First-principles data

## Ta3VPt4 (space group Fmm2)
HSE06 hybrid DFT results
computed VBM–CBM gap: 0.00 eV

## VRh8 (space group I4/mmm)
HSE06 hybrid DFT results
computed VBM–CBM gap: 0.00 eV

## Mg2TiAu3 (space group P4/mmm), (110) surface, 4.5 Å film
HSE06 hybrid DFT results
computed VBM–CBM gap: 0.00 eV

## Sc2GaSn3, (001)-oriented slab, roughly 8 angstroms thick, using the ordered phase's crystallographic axes, outermost tin atoms replaced by aluminum
GGA-PBEsol results
computed VBM–CBM gap: 0.00 eV

## Cs4CuAgAs2 (space group C2/m)
DD-r²SCANH results
computed VBM–CBM gap: 1.96 eV

## La2RhSn4 (110) (space group Amm2), 8.1 Å thick film
vdW-DF3-opt1 results
computed VBM–CBM gap: 0.00 eV

## MgSc2Pd3 (110) (space group P4/mmm), 9.3 Å thick film
r2SCAN meta-GGA results
computed VBM–CBM gap: 0.00 eV

## IrSb2 (010) (space group P21/c), 6.6 Å thick film
HSE12 results
computed VBM–CBM gap: 0.63 eV
measured: bulk IrSb2 (P21/c): band gap = 0.98 eV (polycrystal, from high-temperature transport measurements)

## Sc2CuGa3 (space group P3m1)
HSE06 hybrid DFT results
computed VBM–CBM gap: 0.00 eV

## ordered Hf0.5Ti0.5C (space group Pmmn)
HISS+SOC results
computed VBM–CBM gap: 0.00 eV

## Rh5Al (100) (space group Cmmm), 11.3 Å thick film
BEEF-vdW results
computed VBM–CBM gap: 0.00 eV

## V4Au2CN (10-10) (space group P-3m1), 12.6 Å thick film
HSE06 hybrid DFT results
computed VBM–CBM gap: 0.00 eV

## CaYPt4In2 (11-20) (space group P-6m2), 9.1 Å thick film
HSE06 hybrid DFT results
computed VBM–CBM gap: 0.00 eV

## Mg4PdPtH8 (space group Cmmm)
HSE06 hybrid DFT results
computed VBM–CBM gap: 0.00 eV

## tetragonal barium peroxide
HSE12 results
computed VBM–CBM gap: 4.28 eV

## Hf3Zr2Mn (space group Cmmm), (100) surface, 9.7 Å film
r²SCAN+rVV10 results
computed VBM–CBM gap: 0.00 eV